DFT results

A neutral Te monovacancy (V_{Te}) (site 2 of 2) in Y6Si2SbTe3 (space group P-1) (36-atom cell) was studied in LDA, where its density of states within about 0.4 eV of the Fermi energy equals 0.335 states/eV per atom.
Within GGA-PBEsol, a (110) slab of Ag3Al5 (space group P4/mmm) (4.0 Å film) (remark: doubtful) is found to have a density of states within about 0.2 eV of the Fermi energy of 0.539 states/eV per atom.
Within r²SCAN+D3(BJ)-ATM, TiGa2Al3 (space group P-4m2) is found to have a density of states within about 0.4 eV of the Fermi energy of 0.416 states/eV per atom.
Within SevenNet-l3i5 (machine-learned potential), K3Ba6BiSb2O3 (space group C2/m) is found to have a G_Hill of 16.26 GPa, a Hill Young's modulus EH of 42.45 GPa, a maximum phonon frequency at Γ (simulation cell) of 248.2 cm^-1, a ΔE_mix vs. P4/mmm KBa2BiO and P4/mmm KBa2SbO of 0.197 meV/atom, a Voigt-Reuss-Hill Poisson ratio ν_VRH of 0.305 and a longitudinal sound velocity vl (polycrystalline) of 3.401 km/s.
A (010) slab of orthorhombic silver indium selenide (4.3 Å film) was studied in HSEsol, where its calculated minimum direct band gap equals 2.507 eV. Measurements on bulk AgInSe2 (I-42d) find a band gap of 1.24 eV (single crystal, 80 K, optical absorption edge).
A neutral Ir monovacancy (V_{Ir}) in NaIrS2 (space group P-3m1) (36-atom cell, from the pure elements) was studied in r²SCAN+D3(BJ)+SOC, where its defect formation enthalpy ΔHf equals 2.65 eV.
Te2O3F2 (space group P-1) was studied in HSE06+D3, where its length of lattice vector a equals 5.225 angstrom, its lattice parameter b equals 6.230 angstrom, its lattice constant c equals 6.981 angstrom, its crystallographic density Dx equals 5.393 g/cm³, its average nearest-neighbour interatomic distance equals 1.902 angstrom and its average distance from F to the nearest atom equals 1.954 angstrom. In the lab, Te2O3F2 (P-1) shows a = 5.153, b = 6.257, c = 6.888 Å (single crystal, single-crystal X-ray diffraction, on the paper's own axes).
Within GGA-PBEsol, a (10-10) slab of Co4ZnGa3 (space group R-3m) (5.8 Å film) is found to have a calculated band gap Eg of 0.00 eV.